With rigid-ion Morse (force field), we obtain for rhombohedral barium titanate (biaxial ε$_∥$ = -0.8%, (0001) plane) (remark: doubtful) a mean atomic volume of 13 Å3/atom. Experiment gives unstrained BaTiO3 (R3m) a volume of 12.83 Å³/atom (diffraction).
Calculations on GePd$_4$Ti (P-6m2, no. 187) with PBE+rVV10L (remark: doubtful: it includes the strain energy of another functional's geometry) yield an E$_f$ of -0.4 eV/atom.
With DFT-PBE, we obtain for AlGaN$_3$Y (Cc, no. 9) a computed band gap E$_g$ of 2.4 eV.
Calculations on Al$_3$LaPd$_2$ (P6/mmm, no. 191) with DFT-PBEsol yield a mean atomic volume of 18 Å3/atom. Experimentally, it has a volume of 18.51 Å³/atom (diffraction).